## CaY3Se4 (Cmmm, No. 65)
r2SCAN+rVV10 results
cell volume per atom: 24.0 Å^3/atom

## In3PS3 (Cm, No. 8)
r2SCAN+rVV10 results
cell volume per atom: 26.3 Å^3/atom

## Nd2Sb (I4/mmm)
r2SCAN+rVV10 results
cell volume per atom: 30.5 Å^3/atom
experiment: volume = 29.85 Å³/atom (298 K, diffraction)

## LaNi2Zn5 (Immm, No. 71)
r²SCAN results
cell volume per atom: 16.2 Å^3/atom

## PbZrO4 (Cmmm, No. 65)
r2SCAN+rVV10 results
cell volume per atom: 13.4 Å^3/atom

## EuDyCuS3 (Pnma)
r2SCAN+rVV10 results
cell volume per atom: 20.8 Å^3/atom

## RbSmSe4 (P4/nbm, No. 125)
r2SCAN+rVV10 results
cell volume per atom: 28.5 Å^3/atom

## PaSc3Os4 (P4/mmm, No. 123)
r²SCAN results
cell volume per atom: 17.5 Å^3/atom

## SrGa2B2O7 (Cmcm)
r²SCAN results
cell volume per atom: 11.7 Å^3/atom
experiment: volume = 11.67 Å³/atom (diffraction)

## double perovskite La2CuIrO6 (P21/c, No. 14)
r²SCAN results
cell volume per atom: 12.6 Å^3/atom

## Ba2YInTe5 (Cmc21, No. 36)
r2SCAN+rVV10 results
cell volume per atom: 36.2 Å^3/atom
experiment: volume = 35.49 Å³/atom (153 K, diffraction)

## RaNb2O3(PO4)2 (R-3c, No. 167)
HSE results
cell volume per atom: 14.5 Å^3/atom

## Ag2CdGeS4 (Pmn21)
r²SCAN results
cell volume per atom: 23.0 Å^3/atom

## Rb2Cd3In (Pmma, No. 51)
r²SCAN results
cell volume per atom: 34.4 Å^3/atom

## Pd2AgAu (R3m, No. 160)
r²SCAN results
cell volume per atom: 16.1 Å^3/atom

## ThGe2 (Cmmm, No. 65)
r²SCAN results
cell volume per atom: 23.5 Å^3/atom